Simulation summary

Q: What does r2SCAN meta-GGA give for ZnMn4FeN6 (#12)?
A: The modulus of elasticity in shear is 115 GPa and the elastic modulus (E) is 295 GPa.

Q: What does r2SCAN meta-GGA give for Li6La3Bi3Te4O24 (#214)?
A: The modulus of elasticity in shear is 54 GPa and the elastic modulus (E) is 141 GPa.

In the lab, SnO2 (P42/mnm) shows a shear modulus of 101.8 GPa (single crystal, average of measured elastic constants) and a Young's modulus of 263 GPa (298 K).
Task: estimate the r²SCAN+rVV10 result for rutile tin(IV) oxide.
Answer: modulus of elasticity in shear 98 GPa and elastic modulus (E) 256 GPa

Q: What does r2SCAN meta-GGA give for TbNiAl4Ge2 (#166)?
A: The modulus of elasticity in shear is 66 GPa and the elastic modulus (E) is 161 GPa.

Q: What does r²SCAN+rVV10 give for Tm3S4 (#12)?
A: The modulus of elasticity in shear is 46 GPa and the elastic modulus (E) is 113 GPa.

Task: estimate the r2SCAN meta-GGA result for delta′-Ti2N (I41/amd).
Answer: modulus of elasticity in shear 115 GPa and elastic modulus (E) 289 GPa

Q: What does r2SCAN meta-GGA give for scandium orthotantalate (#109)?
A: The modulus of elasticity in shear is 99.9 GPa and the elastic modulus (E) is 259 GPa.

Task: estimate the r²SCAN+rVV10 result for WSeS (P-3m1).
Answer: modulus of elasticity in shear 41 GPa and elastic modulus (E) 99 GPa

Task: estimate the r²SCAN+rVV10 result for LiMgIn3P4 (I222).
Answer: modulus of elasticity in shear 35 GPa and elastic modulus (E) 89 GPa

Q: What does r²SCAN+U give for CsNiO2 (#12)?
A: The modulus of elasticity in shear is 13 GPa and the elastic modulus (E) is 35 GPa.

Q: What does r2SCAN meta-GGA give for LiLaMg2 (#225)?
A: The modulus of elasticity in shear is 13 GPa and the elastic modulus (E) is 34 GPa.

Q: What does r2SCAN meta-GGA give for ditantalum boride (#87)?
A: The modulus of elasticity in shear is 186 GPa and the elastic modulus (E) is 449 GPa.

Task: estimate the r2SCAN meta-GGA result for SiC3 (P42/nmc).
Answer: modulus of elasticity in shear 52 GPa and elastic modulus (E) 139 GPa

Q: What does r2SCAN meta-GGA give for Sr4MgPd (#216)?
A: The modulus of elasticity in shear is 10 GPa and the elastic modulus (E) is 27 GPa.

Task: estimate the r2SCAN meta-GGA result for YRh3Ga2 (#74).
Answer: modulus of elasticity in shear 76 GPa and elastic modulus (E) 195 GPa

Q: What does r2SCAN meta-GGA give for CuAlAs4 (#76)?
A: The modulus of elasticity in shear is 38 GPa and the elastic modulus (E) is 96 GPa.

Q: What does r2SCAN meta-GGA give for YbS2 (Pa-3)?
A: The modulus of elasticity in shear is 21 GPa and the elastic modulus (E) is 55 GPa.

Q: What does r2SCAN meta-GGA give for Y3Al3Cr2O12 (#230)?
A: The modulus of elasticity in shear is 99 GPa and the elastic modulus (E) is 253 GPa.

Q: What does r2SCAN meta-GGA give for Cs6MgTl6Ge6 (#148)?
A: The modulus of elasticity in shear is 4 GPa and the elastic modulus (E) is 10 GPa.

Q: What does r²SCAN+rVV10 give for CdInSbTe (#160)?
A: The modulus of elasticity in shear is 18 GPa and the elastic modulus (E) is 47 GPa.

Q: What does r2SCAN meta-GGA give for ScHf7B8C4 (#160)?
A: The modulus of elasticity in shear is 218 GPa and the elastic modulus (E) is 501 GPa.

Task: estimate the r2SCAN meta-GGA result for MnFeCo2 (#225).
Answer: modulus of elasticity in shear 125 GPa and elastic modulus (E) 310 GPa

Q: What does r2SCAN meta-GGA give for ordered Sn2SiTe0.25Se1.25S2.5 (#1)?
A: The modulus of elasticity in shear is 9 GPa and the elastic modulus (E) is 23 GPa.

Task: estimate the r²SCAN+rVV10 result for BaAs (P-62m).
Answer: modulus of elasticity in shear 18 GPa and elastic modulus (E) 47 GPa